Simulation summary

We ran r²SCAN on Si4GeSn3 (Cmm2) (+0.8% biaxial strain in the (001) plane) and found that its unit-cell parameter a is 8.304 Å, its b-axis lattice constant is 8.413 Å, its lattice parameter c is 5.893 Å, its theoretical density is 4.365 g/cc, its average nearest-neighbor distance is 2.498 Å and its shortest Ge–neighbor distance in the first coordination shell is 2.465 Å.

When tetragonal strontium hafnate is calculated with SevenNet-0 (machine-learned potential), the average volume per atom is 13.9 A^3/atom.

When NbWS2Te2 (P3m1) (+3% uniaxial strain along [11-20]) is calculated with r²SCAN, the calculated band-gap energy is 0.00 eV.

We ran GGA-PBEsol on InGaZnO₄ (IGZO) (R3m) (+2% biaxial (0001) strain at constant perpendicular cell length) and found that its average nearest-neighbor distance is 2.009 Å, its shortest Zn–neighbor distance in the first coordination shell is 1.999 Å and its d_max from Zn to its first coordination shell is 2.028 Å.

We ran GGA-PBEsol on ordered Sn₀.₃Ge₀.₆Si₀.₁ (R3m) and found that its average volume per atom is 26.0 A^3/atom.

When Sc5Al3N8 (P2/m) (Pm order with 46% unlike pairs) is calculated with MACE-MPA-0 (machine-learned potential), the ΔE relative to the Pm ordered structure (33% unlike pairs) is -1.752 meV atom⁻¹.

We ran PET-OMat-S (machine-learned potential) on Ta₆NbC₇ (Immm) (+1% isotropic strain within the (010) plane) and found that its average volume per atom is 11.4 A^3/atom.

We ran rev-vdW-DF2 on CrPtS₄ (P2/m) and found that its enthalpy of formation is -0.54 eV per atom.

When an isolated sheet of ordered CdS₀.₂₅Se₀.₂₅Te₀.₅ is calculated with rev-vdW-DF2, the density of states within about 0.2 eV of the Fermi energy is 0.198 states/eV per atom.

When Na2CO3 (C2/m) (+2% biaxial strain in the (010) plane) is calculated with HSE06@PBE, the calculated band-gap energy is 5.86 eV.

We ran GGA-PBEsol on InGaO₃ (C2/m) and found that its average volume per atom is 11.6 A^3/atom. In the lab, InGaO3 (P63/mmc) shows a volume of 11.42 Å³/atom (diffraction).

When LuPtCu₄ (F4̄3m) is calculated with PET-OMat-S (machine-learned potential), the softest optical mode frequency at q = 0 (negative if unstable) is 80.85 cm-1.

We ran PBE+D3(BJ) on Ga3Al3As5Sb (Cm) (-1% biaxial strain in the (001) plane) and found that its average volume per atom is 23.6 A^3/atom.

We ran MACE-MPA-0+D3(BJ) (machine-learned potential) on Cs₂PbSnBr₆ (Fm3̄m) (-0.8% uniaxial strain parallel to [001]) and found that its average volume per atom is 40.4 A^3/atom.

We ran MS2 on SiTi (I-4m2) and found that its calculated band-gap energy is 0.00 eV. In the lab, SiTi (Pnma) shows a band gap of 0 eV (metallic, no gap).

When NbW₃CrN₅ (P3m1) (-1% isotropic strain within the (0001) plane) is calculated with GGA-PBE, the average volume per atom is 10.0 A^3/atom.